Q: What does PET-MAD-S 1.6 (machine-learned potential) give for SiSn (Pmma, no. 51) (-2.4% (001) biaxial strain, out-of-plane dimension fixed) (remark: without LO-TO splitting)?
A: The maximum zone-center phonon frequency (no LO-TO splitting) is 467 cm^-1.

Task: estimate the PET-MAD-S 1.6+D3(BJ) (machine-learned potential) result for Li₅NCl₂ (R-3m, no. 166) (remark: without LO-TO splitting).
Answer: maximum zone-center phonon frequency (no LO-TO splitting) 712 cm^-1

Q: What does r2SCAN+D3(BJ) give for rutile tin dioxide (P4₂/mnm, no. 136) (-1.2% biaxial strain parallel to (110)) (remark: without LO-TO splitting)?
A: The maximum zone-center phonon frequency (no LO-TO splitting) is 798 cm^-1.
In the lab, unstrained SnO2 (rutile, P42/mnm) shows a highest zone-centre phonon of 777 cm⁻¹ (single crystal, B2g mode).

Task: estimate the MACE-MPA-0 (machine-learned potential) result for rock-salt cesium fluoride (remark: without LO-TO splitting).
Answer: maximum zone-center phonon frequency (no LO-TO splitting) 104 cm^-1
Experiment gives CsF (Fm-3m) a highest zone-centre phonon of 127 cm⁻¹ (film, far-infrared transmission).